Ag1 Se1 Te1 Y1 in R3m | PBE+D3(BJ) | density ρ: 6.563 g/cc | average nearest-neighbour interatomic distance: 2.892 angstrom | unit-cell edge length a: 4.241 angstrom | unit cell dimension c: 19.66 angstrom | avg. NN distance at the Y site (6 neighbors): 2.961 angstrom
TaNbC2 in P-6m2 | GGA-PBE | density ρ: 10.63 g/cc | average nearest-neighbour interatomic distance: 2.273 angstrom | unit-cell edge length a: 3.056 angstrom | unit cell dimension c: 11.50 angstrom | avg. NN distance at the C site (6 neighbors): 2.276 angstrom
Cs2 I6 Pb1 V1 in Fm3̄m | GGA-PBEsol | density ρ: 5.136 g/cc | average nearest-neighbour interatomic distance: 3.106 angstrom | unit-cell edge length a: 11.85 angstrom | d_avg (I site to first-shell neighbours): 2.793 angstrom
LiAsCr4O8 in Imm2 | GGA-PBEsol | density ρ: 4.790 g/cc | average nearest-neighbour interatomic distance: 1.973 angstrom | unit-cell edge length a: 5.954 angstrom | b-axis lattice constant: 5.957 angstrom | unit cell dimension c: 8.169 angstrom | avg. NN distance at the As site (4 neighbors): 2.006 angstrom
YGa5Al2O12 in R3 | GGA-PBEsol | density ρ: 5.697 g/cc | average nearest-neighbour interatomic distance: 1.928 angstrom | unit-cell edge length a: 5.042 angstrom | unit cell dimension c: 27.14 angstrom | avg. NN distance at the Y site (6 neighbors): 2.231 angstrom
Hg1 Mg3 S3 Se1 in P3m1 | GGA-PBEsol | density ρ: 3.861 g/cc | average nearest-neighbour interatomic distance: 2.477 angstrom | unit-cell edge length a: 4.107 angstrom | unit cell dimension c: 13.21 angstrom | avg. NN distance at the Mg site (4 neighbors): 2.493 angstrom
Ca1 Hf2 O6 Sr1 in Pmm2 | GGA-PBE | density ρ: 6.743 g/cc | average nearest-neighbour interatomic distance: 2.143 angstrom | unit-cell edge length a: 4.116 angstrom | b-axis lattice constant: 8.233 angstrom | unit cell dimension c: 4.219 angstrom | avg. NN distance at the Ca site (12 neighbors): 2.917 angstrom
Y2Sc2InN5 in Cm | GGA-PBEsol | density ρ: 5.899 g/cc | average nearest-neighbour interatomic distance: 2.276 angstrom
Ba2BiTaO6 in C2/m | GGA-PBE | density ρ: 7.799 g/cc | average nearest-neighbour interatomic distance: 2.191 angstrom | unit-cell edge length a: 10.55 angstrom | b-axis lattice constant: 6.100 angstrom | unit cell dimension c: 6.160 angstrom | β (conventional cell): 125.2 degrees
In3ScN4 in P-43m | GGA-PBE | density ρ: 5.883 g/cc | average nearest-neighbour interatomic distance: 2.141 angstrom | unit-cell edge length a: 5.010 angstrom | avg. NN distance at the In site (4 neighbors): 2.189 angstrom
zinc-blende Si₀.₅Ge₀.₅ | GGA-PBE | density ρ: 3.784 g/cc | average nearest-neighbour interatomic distance: 2.430 angstrom | unit-cell edge length a: 5.612 angstrom | avg. NN distance at the Si site (4 neighbors): 2.430 angstrom
Ca1 Li2 Si1 in P4/mmm, P4/mmm-type order, 67% pairs of dissimilar atoms | GGA-PBE | density ρ: 1.596 g/cc | average nearest-neighbour interatomic distance: 3.041 angstrom
ordered Ge₁.₅Sn₁.₅N₄ in Pm | GGA-PBEsol | density ρ: 5.662 g/cc | average nearest-neighbour interatomic distance: 1.894 angstrom | unit-cell edge length a: 8.396 angstrom | b-axis lattice constant: 3.248 angstrom | unit cell dimension c: 8.425 angstrom | β (conventional cell): 118.9 degrees
K1 P4 Sc3 V1 in P4̄3m, (001) biaxial strain, ε = +1.2% | DFT-LDA | density ρ: 2.475 g/cc | average nearest-neighbour interatomic distance: 2.466 angstrom | shortest Sc–neighbor distance in the first coordination shell: 2.566 angstrom | maximum first-shell Sc–neighbour separation r_max: 2.570 angstrom | (001) out-of-plane strain: -1.544 %
brannerite-type CuV₂O₆ in C2/m | GGA-PBEsol (remark: not the ground state) | density ρ: 4.522 g/cc | average nearest-neighbour interatomic distance: 1.737 angstrom | unit-cell edge length a: 9.182 angstrom | b-axis lattice constant: 3.510 angstrom | unit cell dimension c: 6.394 angstrom | β (conventional cell): 111.3 degrees
Al6 As6 Ga1 Sb1 in Cm | r²SCAN | density ρ: 4.013 g/cc | average nearest-neighbour interatomic distance: 2.470 angstrom | unit-cell edge length a: 13.47 angstrom | b-axis lattice constant: 4.065 angstrom | unit cell dimension c: 12.19 angstrom | β (conventional cell): 95.73 degrees
ordered AlP₀.₅As₀.₅ in P3m1 | GGA-PBE | density ρ: 2.995 g/cc | average nearest-neighbour interatomic distance: 2.412 angstrom | unit-cell edge length a: 3.964 angstrom | unit cell dimension c: 6.513 angstrom | avg. NN distance at the Al site (4 neighbors): 2.433 angstrom
Li1 Nb1 Se3 in P4mm | GGA-PBEsol | density ρ: 4.050 g/cc | average nearest-neighbour interatomic distance: 2.467 angstrom | unit-cell edge length a: 4.877 angstrom | unit cell dimension c: 5.805 angstrom | d_avg (Se site to first-shell neighbours): 2.575 angstrom
VIr2NiSi4 in P4/mmm | GGA-PBE | density ρ: 9.884 g/cc | average nearest-neighbour interatomic distance: 2.522 angstrom | unit-cell edge length a: 4.111 angstrom | unit cell dimension c: 6.027 angstrom | avg. NN distance at the V site (15 neighbors): 2.782 angstrom
Te1 Tl1 in I4/mcm | DFT-LDA | density ρ: 9.171 g/cc | average nearest-neighbour interatomic distance: 3.043 angstrom | unit-cell edge length a: 8.174 angstrom | unit cell dimension c: 7.196 angstrom | avg. NN distance at the Te site (2 neighbors): 2.905 angstrom [observed: Te1 Tl1 (tetragonal, I4/mcm): density 8.42 g/cm³]
Cu1 W1 in Pm3̄m | GGA-PBE | density ρ: 14.67 g/cc | average nearest-neighbour interatomic distance: 2.630 angstrom | unit-cell edge length a: 3.037 angstrom | avg. NN distance at the Cu site (8 neighbors): 2.630 angstrom
Bi1 Nb1 O6 Sn2 in Pmm2 | rVV10 | density ρ: 6.186 g/cc | average nearest-neighbour interatomic distance: 2.078 angstrom | unit-cell edge length a: 3.924 angstrom | b-axis lattice constant: 8.025 angstrom | unit cell dimension c: 5.416 angstrom | avg. NN distance at the Sn site (6 neighbors): 2.570 angstrom
S2 Zr1 in P4₂/nmc | GGA-PBEsol | density ρ: 4.296 g/cc | average nearest-neighbour interatomic distance: 2.538 angstrom | unit-cell edge length a: 4.368 angstrom | unit cell dimension c: 6.295 angstrom | minimum nearest-neighbour distance for Zr: 2.538 angstrom [observed: S2 Zr1 (C6 (CdI2 type), P-3m1): density 3.87 g/cm³ (298 K)]
ordered PbGe₀.₇₅Sn₀.₂₅ in P3m1 | GGA-PBEsol | density ρ: 7.380 g/cc | average nearest-neighbour interatomic distance: 2.712 angstrom | unit-cell edge length a: 4.476 angstrom | unit cell dimension c: 15.12 angstrom | avg. NN distance at the Pb site (4 neighbors): 2.870 angstrom
A15 Nb₃Ga | GGA-PBE | density ρ: 8.326 g/cc | average nearest-neighbour interatomic distance: 2.666 angstrom | unit-cell edge length a: 5.180 angstrom | avg. NN distance at the Nb site (14 neighbors): 3.010 angstrom [observed: a = 5.17 Å (A15)]
MoReS2Se2 in P3m1 | rev-vdW-DF2 | density ρ: 7.408 g/cc | average nearest-neighbour interatomic distance: 2.449 angstrom | unit-cell edge length a: 3.207 angstrom | unit cell dimension c: 12.69 angstrom | avg. NN distance at the Mo site (6 neighbors): 2.471 angstrom
In1 O8 Sc3 Zn2 in R3̄m | r²SCAN | density ρ: 4.955 g/cc | average nearest-neighbour interatomic distance: 2.055 angstrom | unit-cell edge length a: 6.230 angstrom | unit cell dimension c: 15.21 angstrom | avg. NN distance at the Sc site (6 neighbors): 2.121 angstrom
Al1 O3 Y1 in Imma | r²SCAN | density ρ: 5.385 g/cc | average nearest-neighbour interatomic distance: 1.956 angstrom | unit-cell edge length a: 5.202 angstrom | b-axis lattice constant: 7.412 angstrom | unit cell dimension c: 5.243 angstrom | avg. NN distance at the Y site (12 neighbors): 2.629 angstrom [observed: Al1 O3 Y1 (orthorhombic, Pnma): density 5.35 g/cm³ (single crystal, undoped)]
ordered Ga₀.₂₅Al₀.₇₅N in P3m1 | GGA-PBEsol | density ρ: 4.013 g/cc | average nearest-neighbour interatomic distance: 1.903 angstrom | unit-cell edge length a: 3.130 angstrom | unit cell dimension c: 10.08 angstrom | avg. NN distance at the Ga site (4 neighbors): 1.934 angstrom
Al1 B1 N2 in P3m1 | GGA-PBEsol | density ρ: 3.327 g/cc | average nearest-neighbour interatomic distance: 1.641 angstrom | unit-cell edge length a: 2.851 angstrom | unit cell dimension c: 4.665 angstrom | avg. NN distance at the B site (4 neighbors): 1.676 angstrom
As1 F6 Li1 in R3̄ | GGA-PBE | density ρ: 3.177 g/cc | average nearest-neighbour interatomic distance: 1.810 angstrom | unit-cell edge length a: 5.166 angstrom | unit cell dimension c: 13.29 angstrom | avg. NN distance at the As site (6 neighbors): 1.772 angstrom [observed: a = 5.016, c = 13.028 Å (powder XRD)]
β-SnS in Cmcm | rev-vdW-DF2 | density ρ: 5.190 g/cc | average nearest-neighbour interatomic distance: 2.604 angstrom | unit-cell edge length a: 4.085 angstrom | b-axis lattice constant: 11.52 angstrom | unit cell dimension c: 4.102 angstrom | avg. NN distance at the S site (5 neighbors): 2.847 angstrom [observed: SnS (Pnma): density 5.08 g/cm³ (288 to 298 K)]